{"formula": "monoclinic ordered HfS1.5Se0.5", "sg": "Pm", "case": "under biaxial strain of -2.25% in the (100) plane", "xc": "HSE06+D3", "calculated energy band gap [eV]": 1.17}
{"formula": "Tl2HgSiSe4", "sg": "I-42m", "case": "+1.5% biaxial strain in the (100) plane", "xc": "MN12-SX", "calculated energy band gap [eV]": 1.88}
{"formula": "trigonal Nb2W intermetallic", "sg": "P-3m1", "xc": "HSE", "calculated energy band gap [eV]": 0.00}
{"formula": "tetragonal AgCuTlInTe4", "sg": "I-4", "xc": "B3LYP", "calculated energy band gap [eV]": 0.30}
{"formula": "trigonal Sn2Te3 (tin telluride)", "sg": "P-3m1", "xc": "mBEEF", "calculated energy band gap [eV]": 0.00}
{"formula": "MgFeO2", "sg": "I41/amd", "xc": "AM05", "calculated energy band gap [eV]": 0.00}
{"formula": "tetragonal MgNbPd6 intermetallic", "sg": "P4/mmm", "xc": "LAK", "calculated energy band gap [eV]": 0.00}
{"formula": "NaRhS2", "sg": "R-3m", "xc": "LDA", "calculated energy band gap [eV]": 0.77}
{"formula": "Sn5S2Se3", "sg": "R-3m", "case": "on the lattice of Pb5S2Se3", "xc": "TM", "calculated energy band gap [eV]": 0.00}
{"formula": "orthorhombic CaS3 (calcium trisulfide)", "sg": "Aea2", "case": "under biaxial strain of -2.25% in the (001) plane", "xc": "PBE0", "calculated energy band gap [eV]": 2.64}
{"formula": "trigonal SrAs2O6", "sg": "P-31m", "case": "constrained to the HgAs2O6 lattice", "xc": "GGA-PBEsol", "calculated energy band gap [eV]": 3.65}
{"formula": "SrSn2TeS2", "sg": "C2", "xc": "HSE", "calculated energy band gap [eV]": 0.76}
{"formula": "HfZrS3Se", "sg": "Pm", "xc": "DD-r²SCANH", "calculated energy band gap [eV]": 1.73}
{"formula": "InP (indium monophosphide)", "case": "uniaxial ε_[110] = +2.4%, ε⊥ = 0", "xc": "GGA-PBEsol", "calculated energy band gap [eV]": 0.38, "experiment": "unstrained InP (sphalerite, F-43m): band gap 1.35 eV (at Γ)"}
{"formula": "cubic NiSi2 (nickel disilicide)", "sg": "Fm-3m", "case": "biaxially strained by +2% in the (001) plane, cell otherwise fixed", "xc": "r²SCAN+rVV10", "calculated energy band gap [eV]": 0.00}
{"formula": "tetragonal ZnGa2Se4 (zinc selenogallate)", "sg": "P-42m", "xc": "HSE", "calculated energy band gap [eV]": 2.15, "experiment": "ZnGa2Se4 (defective stannite, I-42m): band gap 2.44 eV (single crystal, 0 K, temperature-dependent optical absorption)"}